Simulation summary

Crystal; Symmetry; Case; Method; Remark; Result; measured
(212)-oriented Li2Zn3GeP4 surface; P-42m, tetragonal; -; r²SCAN; may be polar; surface energy 0.74 J/m²; -
Ag3Al5Se9; P2_1/c, monoclinic; -; HSE06; -; calculated least direct gap 2.60 eV; -
Rb4LiSn8TeBr19; P2; -; HSEsol; -; calculated band gap 1.93 eV; -
Ca2BeSiF2; P6_3/mmc, hexagonal; -; HSE06; -; calculated least direct gap 1.14 eV; -
Pd2Ga2Al; P-3m1; (01-11) surface; r²SCAN; -; surface energy 1.14 J/m²; -
(10-14)-oriented PZT 75/25 surface; R3m, rhombohedral; -; r²SCAN; -; surface energy 1.08 J/m²; -
CSe2; Cmce; -; r²SCAN's bands fitted to HSE06's (with spin-orbit coupling); -; band gap of the bands used, in HSE06 with spin-orbit coupling, negative for an overlap 2.45 eV; -
Sc8Zn3B12; Imm2, orthorhombic; -; r²SCAN; -; energy of formation -0.75 eV per atom; -
actinium(III) oxide; C2/m, monoclinic; -; r²SCAN; -; net moment 0.00 μB per atom; -
Rb2CdGeTe4; Fddd; -; r²SCAN+rVV10; -; net moment 0.00 μB per atom; -
ZnO; P42/mnm; -; r²SCAN; -; "mean linear thermal expansion at 300 K in the full quasi-harmonic approximation by r2SCAN 3.4 10⁻⁶/K; share of the positive part of the expansion at 300 K that modes with a negative Grüneisen parameter cancel, by r2SCAN 40 %"; ZnO (zincite, P63mc): linear thermal expansion coefficient = 4 10⁻⁶/K
Bi2SnS4; R-3m, rhombohedral; -; r²SCAN+rVV10; -; energy of formation -0.42 eV per atom; -
2H-MoS2; P63/mmc; -; r²SCAN+rVV10; -; "lattice thermal conductivity along a at 300 K by the Boltzmann equation in r2SCAN 100.12 W/(m K); lattice thermal conductivity along b at 300 K by the Boltzmann equation in r2SCAN 100.12 W/(m K); lattice thermal conductivity along c at 300 K by the Boltzmann equation in r2SCAN 4.34 W/(m K); free path beyond which half of the heat is carried at 300 K by the Boltzmann equation in r2SCAN 158.1 nm; mean lattice thermal conductivity with one isotope of each element at 300 K by the Boltzmann equation in r2SCAN 81.65 W/(m K); share of the heat-carrying phonons' scattering that is by four-phonon collisions at 300 K by the Boltzmann equation in r2SCAN 1.6 %"; thermal conductivity = 50 W/(m K) (in the basal plane, bulk), thermal conductivity = 4.75 W/(m K) (along c, 295 K, time-domain thermoreflectance)
zircon-type lanthanum vanadate; -; -; r²SCAN+U; -; "shear modulus 35 GPa; Young's modulus 95 GPa"; -
Cs3K2SnP3; P2_1/c, monoclinic; -; HSE06; -; calculated band gap 1.63 eV; -
rocksalt yttrium mononitride; Fm-3m, cubic; -; r²SCAN; -; bulk modulus 170 GPa; -
Ni9O13; C2/m, monoclinic; -; r²SCAN+U; -; volume 10.1 Å³ per atom; -
BeCrP2O7; P2_1, monoclinic; -; r²SCAN+U; the magnetic order is undecided; "largest atomic moment 3.10 μB; magnetisation 0.36 T; lead of parallel spins over the best other order 0.0 meV per magnetic atom"; -
MnGe7O16; Cmmm; -; HSE06; -; calculated band gap 3.17 eV; -
Suzuki-type Li6MgCl8; Fm-3m; -; HSE06; -; net moment 0.00 μB per atom; -
HfTaCN; R-3m; -; r²SCAN; -; "ratio of the second-greatest to the greatest of the three principal plasma energies 1; share of sunlight that a flat surface absorbs 22 %; transmittance of daylight through a film 10 nm thick 59 %; plasmonic quality −ε1/ε2 at 532 nm 1.94; reflectance at 532 nm 72 %; contrast of the reflectance between polarisations at 532 nm 6 points"; -
Li3NiIr5Zn; Cm, monoclinic; -; r²SCAN, from the Fermi surface; -; mean plasma frequency 4.13 eV; -
Ge3TeSe2; P3m1, trigonal; -; HSE06; -; calculated least direct gap 0.83 eV; -
ZnBe3Te4; Pmn2_1, orthorhombic; -; MPB, on r²SCAN with the gap of HSE06; -; least pitch of two waveguides at 633 nm 616 nm; -
AgAuGaAlTe4; I-4, tetragonal; temperature: 300; PBEsol; -; lattice thermal conductivity along c at 300 K by the Boltzmann equation in PBEsol 0.94 W/(m K); -
La4Ir6O19; I23; wavelength: 633, thickness: 10; r²SCAN; -; "least plasma energy over polarisations 0.24 eV; ratio of the second-greatest to the greatest of the three principal plasma energies 0.37; plasmonic quality −ε1/ε2 at 633 nm 0.00; mean ε2 of the transitions between bands from 800 to 2500 nm 7.8"; -
ReRuOsB6; Amm2; (102) surface; r²SCAN; -; surface energy 3.04 J/m²; -
Heusler Ru2ZrSn; -; -; r²SCAN+rVV10; -; net moment 0.00 μB per atom; -
NaMoF4; P21/c; -; HSE06; -; calculated band gap 3.91 eV; -
auric oxide; Fdd2, orthorhombic; -; r²SCANh; -; calculated band gap 2.21 eV; -
orthorhombic perovskite thallium calcium chloride; Pnma, orthorhombic; -; r²SCAN+rVV10; -; volume 27.3 Å³ per atom; -
(123)-oriented CuInGe2N4 surface; I-4, tetragonal; -; r²SCAN+rVV10; -; surface energy 2.11 J/m²; -